DFT-r2SCAN run on InBSbP (space group P3m1) finished: ΔH_f = -0.05 eV/atom
DFT-PBEsol run on magnesium germanium nitride (space group P3m1), +1.5% (0001) biaxial strain finished: V/N = 12.2 Å³/atom
WC run on LiC (space group Immm), +0.8% (001) biaxial strain finished: E_strain = 0.586 meV atom⁻¹, mean in-plane stress σ_∥ (positive = tensile) = 1.002 GPa
LAK run on W₂TaMo (space group P4/mmm) finished: density of electronic states g(E) within roughly 0.2 eV on either side of the Fermi level = 0.339 states/eV per atom, ⟨v_F⟩ = 7.655 10⁵ m/s
DFT-PBEsol run on AlB2-type scandium diboride finished: compression modulus = 200 GPa; vs observed: bulk modulus 196 GPa (powder, high-pressure X-ray diffraction)
DFT-PBEsol run on Ba2AsCl (space group R-3m) finished: computed minimum direct energy gap = 0.981 eV
DFT-PBEsol run on WNb₃ (space group Fm3̄m) finished: mass per unit volume = 11.36 g/cm3, average distance from each atom to its closest neighbor = 2.800 Å, cell parameter a = 6.467 Å, average bond length from Nb to its 8 closest atoms = 2.800 Å, average bond length from W to its 8 closest atoms = 2.800 Å
DFT-PBEsol run on Mg4Te3Se (space group Cm) finished: V/N = 31.4 Å³/atom